DFT results

## Cs3Bi2Br9 [P-3m1]
vdW-DF-cx results
volume per atom: 38.1 Å³ per atom
lab value: volume = 38.79 Å³/atom (diffraction)

## cubic intermetallic CeRh$_3$ [Pm-3m]
revTPSS results
volume per atom: 16.1 Å³ per atom
lab value: volume = 16.28 Å³/atom (diffraction)

## monoclinic Nb$_3$Se$_5$Cl$_7$ [P2$_1$/m]
DFT-PBEsol results
volume per atom: 25.9 Å³ per atom
lab value: volume = 24.81 Å³/atom (diffraction)

## PrH2 [Fm-3m]
hybrid DFT (HSE06) results
volume per atom: 14.2 Å³ per atom
lab value: volume = 13.99 Å³/atom (diffraction)

## orthorhombic germanium monoselenide
BLYP results
remark: it relaxed far from the starting structure
volume per atom: 54.3 Å³ per atom
lab value: volume = 22.57 Å³/atom (diffraction)

## B2 ScRh [Pm-3m]
revPBE results
volume per atom: 17.1 Å³ per atom
lab value: volume = 16.45 Å³/atom (diffraction)

## β-gallium(III) oxide
DFT (r2SCAN) results
volume per atom: 10.5 Å³ per atom
lab value: volume = 10.44 Å³/atom (273 K, diffraction)

## tetragonal NdB$_4$ (neodymium tetraboride) [P4/mbm]
r2SCAN+D4 results
volume per atom: 10.7 Å³ per atom
lab value: volume = 10.56 Å³/atom (diffraction)

## ilmenite ferrous titanate
revPBE+D3 results
volume per atom: 10.3 Å³ per atom
lab value: volume = 10.53 Å³/atom (diffraction)

## tetragonal ordered Ba$_{0.9}$Sr$_{0.1}$TiO$_3$ [P4]
r2SCAN0 results
volume per atom: 12.6 Å³ per atom

## jeppeite (potassium hexatitanate)
MS2 results
volume per atom: 12.7 Å³ per atom
lab value: volume = 12.73 Å³/atom (diffraction)

## NdFeO3 [Pnma]
revPBE results
volume per atom: 12.4 Å³ per atom
lab value: volume = 11.82 Å³/atom (293 K, diffraction)

## δ-erbium sesquisulfide [P2$_1$/m]
revPBE results
volume per atom: 23.9 Å³ per atom
lab value: volume = 22.95 Å³/atom (diffraction)

## sulvanite-type copper niobium sulfide
DFT-PBE results
volume per atom: 21.3 Å³ per atom
lab value: volume = 20.80 Å³/atom (294 K, diffraction)

## orthorhombic intermetallic LaAl [Cmcm]
DFT-PBE results
volume per atom: 26.5 Å³ per atom

## orthorhombic perovskite samarium scandate
DFT-PBEsol results
volume per atom: 12.5 Å³ per atom
lab value: volume = 12.70 Å³/atom (diffraction)